Calculated properties

Crystal, Space group, System, measured, Method, Remark, Result
Ge3Sn8C, No. 156, +1.5% biaxial strain in the (0001) plane, -, GGA-PBEsol, -, "density of states within about 0.4 eV of the Fermi level 0.188 states/eV per atom; energy relative to the unstrained cell 3.504 meV/atom; mean in-plane stress, positive in tension 1.398 GPa"
Nb5Ni2, No. 139, on the lattice of Nb5Pd2, -, HSE, -, computed band gap 0.00 eV
rock-salt LaS, -, -, -, r²SCAN, -, density of states within about 0.2 eV of the Fermi level 0.563 states/eV per atom; shear modulus (Hill average) 42.39 GPa; Young's modulus (Hill average) 109.0 GPa; elastic constant C11 202.2 GPa; elastic constant C12 25.68 GPa; elastic constant C44 24.68 GPa
Rh4Zn3Sb, No. 139, -, -, GGA-PBEsol, -, lowest optical phonon at the zone centre (negative if imaginary) 115.0 cm⁻¹
SrNbSb2, No. 166, -, -, BLYP, -, density of states within about 0.2 eV of the Fermi level 0.736 states/eV per atom; mean Fermi velocity 2.857 10⁵ m/s
NiC2O4, No. 14, -, "formation enthalpy = -855.1 kJ/mol, or -1.266 eV/atom (powder)", MS-PBEl, doubtful: it includes the strain energy of another functional's geometry, energy of formation -1.04 eV/atom
Ti2NiZn5, No. 139, +0.5% biaxial strain in the (110) plane, -, r²SCAN, -, lattice constant a 3.870 Å; lattice constant c 14.86 Å; density 7.183 g/cm³; mean distance to the nearest neighbour 2.615 Å; shortest distance from Zn to its first shell of neighbours 2.582 Å; longest distance from Zn to its first shell of neighbours 2.863 Å
CuAgC8As6, Cm, -, -, LDA, doubtful: it includes the strain energy of another functional's geometry, energy of formation 0.83 eV/atom
Nd2Co2Al, Immm, at 5 GPa, -, GGA-PBEsol, -, spin polarisation near the Fermi level 75.88 %; largest spin moment on one atom 2.984 μB
Pt2Cu4Al, No. 160, -, -, GGA-PBEsol, -, density of states within about 0.2 eV of the Fermi level 0.390 states/eV per atom
Zr3Ir2RhAl3, P-62m, -, -, PET-MAD-S 1.6 (machine-learned potential), without LO-TO splitting, top optical phonon 323 cm-1
Ag2CuGeSe4, No. 82, -, -, SevenNet-l3i5 (machine-learned potential), -, volume 25.0 Å³/atom
CdHgZn4Te6, No. 156, -, -, GGA-PBEsol, -, energy of formation -0.33 eV/atom
W2TiSe6, No. 187, -, -, HSE, doubtful: it includes the strain energy of another functional's geometry, energy of formation -0.78 eV/atom
LaCoSi, No. 129, -, -, MACE-MPA-0 (machine-learned potential), -, energy of formation -0.69 eV/atom
Ba5Mg, Cmmm, -, -, r²SCAN, -, volume 55.6 Å³/atom
CoZn, No. 59, -, -, HSE, doubtful: it relaxed to a cell whose proportions differ from the given one's by over 8%, computed band gap 0.00 eV
LaCu5, No. 216, -, -, r²SCAN, -, volume 15.2 Å³/atom
Hg2Mn6S7Se, No. 156, -, -, MACE-MPA-0 (machine-learned potential), not the ground state, volume 24.4 Å³/atom
CoRuAs, No. 216, -, -, r²SCAN, -, density 9.156 g/cm³; mean distance to the nearest neighbour 2.401 Å; lattice constant a 5.544 Å; mean distance from the Ru site to its 4 nearest neighbours 2.401 Å
Ga2AlAs3, Cm, -, -, GGA-PBEsol, -, hole mass (harmonic mean over directions) 0.118 m_e; shear modulus (Hill average) 41.89 GPa; Young's modulus (Hill average) 104.9 GPa; Poisson's ratio (Hill average) 0.252; Vickers hardness (empirical estimate) 6.325 GPa
Rh8Li3ZnGe4, No. 139, -, -, HSE, -, volume 13.0 Å³/atom
CsPbCO3H, P-6m2, -, -, GLLB-SC, -, computed smallest direct gap 2.970 eV
C5As4, No. 161, -, -, BEEF-vdW, -, computed smallest direct gap 2.246 eV
C2H8ClNOSi, P-1, -, -, r²SCAN+D3(BJ), -, lattice constant b 6.362 Å; lattice constant c 8.658 Å; density 1.414 g/cm³; mean distance to the nearest neighbour 1.299 Å
Bi2Se3, C2/m, at 2 GPa, Bi2Se3 (R-3m) at ambient pressure: volume = 28.38 Å³/atom (diffraction), GFN1-xTB (tight binding), -, volume 23.6 Å³/atom
MnNi2, No. 62, -, -, GGA-PBEsol, -, volume 10.8 Å³/atom
RuCoAg2Al6, No. 156, -2.4% biaxial strain in the (10-10) plane, -, HSEsol+SOC, -, computed band gap 0.00 eV
Mo3VS8, P-6m2, at 1.5 GPa, -, rev-vdW-DF2+SOC, -, net moment 0.05 μB/atom
CsRbNiH4, I-4m2, -, -, HSE, -, volume 22.0 Å³/atom
InGa3Sb3As, R3m, -1% uniaxial strain along [11-20], -, PET-OMat-S (machine-learned potential), -, volume 29.7 Å³/atom
SnPtS3Te, No. 156, -, -, LAK, doubtful: it includes the strain energy of another functional's geometry, energy of formation -0.25 eV/atom